Computed values

In the lab, Sn2P2Se6 (P21/c) shows a band gap of 1.73 eV (single crystal). r2SCAN0 gives Sn2P2Se6 [P21/c] a calculated smallest valence-to-conduction band separation at the same k-point of 2.95 eV.
HSE06+D3 predicts that half-Heusler ErPdSb (remark: 4f levels left out) has a calculated smallest valence-to-conduction band separation at the same k-point of 1.43 eV.
In the lab, NaSbS2 (alloy, Fm-3m) shows a smallest direct gap of 2.0 eV (film, optical absorption). revPBE+D3 gives monoclinic sodium metathioantimonite [C2/c, no. 15] a calculated smallest valence-to-conduction band separation at the same k-point of 0.44 eV.
In the lab, Sm4GaSbS9 (Aea2) shows a band gap of 2.23 eV (orthorhombic). DD-RSH-CAM gives Sm4GaSbS9 [Aea2] (on the r2SCAN structure) (remark: 4f levels left out) a calculated smallest valence-to-conduction band separation at the same k-point of 3.37 eV.